compound & symmetry & case & functional & remark & result & expt. \\
\hline
ScGaAlN3 & P-3m1 & - & PBEsol & - & lowest optical phonon at the zone centre (negative if imaginary) 93.70 cm⁻¹; mean lattice thermal conductivity at 300 K 7.881 W/(m K); lattice thermal conductivity across the c axis at 300 K 9.117 W/(m K); mean lattice thermal conductivity at 300 K with a single isotope of each element 7.901 W/(m K) & - \\
trigonal PtTiS$_3$Se & P3m1 & (0001)-plane biaxial strain: +1.6% & r²SCAN+D3(BJ) & - & lattice constant a 3.579 Å; lattice constant c 10.91 Å; density 5.737 g/cm³; mean distance to the nearest neighbour 2.443 Å; shortest distance from Pt to its first shell of neighbours 2.404 Å; longest distance from Pt to its first shell of neighbours 2.474 Å & - \\
CoNi3Te4O4 & I4mm & - & r2SCAN & - & theoretical band gap 0.00 eV & - \\
monoclinic Zr$_2$LiNa$_3$Se$_6$ & C2/m & - & GW (G₀W₀@r²SCAN) & - & theoretical band gap 2.44 eV & - \\
CsNaCdO2 & C2/m & - & rVV10 & doubtful: it includes the strain energy of another functional's geometry & formation energy -1.33 eV per atom & - \\
LuRhAu2 & P4/mmm & - & HSE06 & - & bulk modulus 147 GPa & - \\
RbCsAg$_{3}$AuSb$_{2}$ & No. 8 & - & HSE06 & - & formation energy -0.24 eV per atom & - \\
Na2HgSe2 & I4/mmm & - & PBEsol & - & formation energy -0.70 eV per atom & - \\
Mn3FeNi2 & P4/mmm & -1.5% biaxial strain in the (110) plane & MEAM (force field) & - & energy relative to the unstrained cell 5.103 meV/atom; mean in-plane stress, positive in tension -4.739 GPa & - \\
SrAg2Se2 & P-3m1 & - & RPA@r²SCAN & - & formation energy -1.02 eV per atom & - \\
SrMgAg2In2 & P-3m1 & +1.5% shear strain between [1-100] and [0001] & r2SCAN & without LO-TO splitting & highest zone-center phonon 187 cm⁻¹ & - \\
orthorhombic Al$_6$CdZn$_2$W$_3$ & Fmmm & - & HSE06 & - & volume 15.2 Å³ per atom & - \\
monoclinic Zn$_2$CdMgBa$_2$Se$_6$ & C2/m & - & r2SCAN & - & electron effective mass 0.41 electron masses & - \\
monoclinic HgHf$_2$I$_2$Br$_2$ & C2/m & - & PBEsol & without LO-TO splitting & highest zone-center phonon 195 cm⁻¹ & - \\
trigonal MgLiNaTe$_2$ & P3m1 & - & r2SCAN & - & volume 28.1 Å³ per atom & - \\
orthorhombic PdFrH & Cmcm & - & B1WC & - & theoretical band gap 2.04 eV & - \\
tetragonal Al$_6$AgBa & P4/mmm & - & PBEsol & - & lowest optical phonon at the zone centre (negative if imaginary) 53.54 cm⁻¹; resistivity from phonons at 300 K (in the basal plane) 14.38 μΩ cm; resistivity from phonons at 300 K (along c) 37.25 μΩ cm; electron-phonon coupling constant λ 0.314; electrons' mean free path at 300 K 12.23 nm & - \\
orthorhombic Ti$_4$PSb$_3$ & Cmmm & - & PET-OMat-S (machine-learned potential) & - & lowest optical phonon at the zone centre (negative if imaginary) 42.40 cm⁻¹ & - \\
orthorhombic Mg$_2$SO & Cmmm & - & r2SCAN & - & volume 17.3 Å³ per atom & - \\
Si5C & I-4m2 & +2.25% biaxial strain in the (001) plane & r2SCAN & - & lattice constant a 3.659 Å; lattice constant c 15.18 Å; density 2.490 g/cm³; mean distance to the nearest neighbour 2.191 Å; shortest distance from Si to its first shell of neighbours 2.080 Å; longest distance from Si to its first shell of neighbours 2.309 Å & - \\
orthorhombic RhPtB$_2$ & F222 & - & MS-B86bl & - & density of states within about 0.4 eV of the Fermi level 0.486 states/eV per atom & - \\
monoclinic Ga$_3$InAsSb$_3$ & Cm & P = 6 GPa & PBEsol & - & lowest optical phonon at the zone centre (negative if imaginary) 42.03 cm⁻¹ & - \\
cubic ZnPd$_3$ & Pm$\bar{3}$m & (001)-plane biaxial strain: -1.5% & HSE06 & - & density of states within about 0.2 eV of the Fermi level 0.751 states/eV per atom; mean Fermi velocity 4.493 10⁵ m/s; energy relative to the unstrained cell -1.328 meV/atom; mean in-plane stress, positive in tension 0.063 GPa & - \\
orthorhombic WHf$_2$VC$_4$ & Pmmm & - & MACE-MPA-0 (machine-learned potential) & - & lowest optical phonon at the zone centre (negative if imaginary) 51.03 cm⁻¹ & - \\
triclinic AgSO$_4$ & P$\bar{1}$ & (010)-plane biaxial strain: -3% & PET-OMAD-S (machine-learned potential) & without LO-TO splitting & highest zone-center phonon 1067 cm⁻¹ & unstrained AgSO4 (beta, monoclinic CuSO4-related, P21/c): highest zone-centre phonon 1184 cm⁻¹ (powder, Raman spectroscopy) \\
TaNb2N3 & P63/mmc & - & WC & - & density of states within about 0.4 eV of the Fermi level 0.217 states/eV per atom & - \\
rhombohedral GeSc$_2$Te$_4$ & R3m & - & vdW-DF3-opt1 & doubtful: it includes the strain energy of another functional's geometry & formation energy -0.87 eV per atom & - \\
cubic Cd$_3$MgTe$_4$ & P$\bar{4}$3m & - & PBEsol & - & volume 34.0 Å³ per atom & - \\
trigonal CuPtSb$_2$ & P$\bar{3}$m1 & - & LDA & - & formation energy -0.25 eV per atom & - \\
hexagonal K$_2$SeS & P6$_3$mc & - & optPBE-vdW & - & bulk modulus 17 GPa & - \\
TaWNb$_{2}$P$_{4}$ & Fmm2, #42 & - & r²SCAN+SOC & - & volume 15.5 Å³ per atom & - \\
CaIrCuZn & R3m & - & PBEsol & - & volume 19.1 Å³ per atom & - \\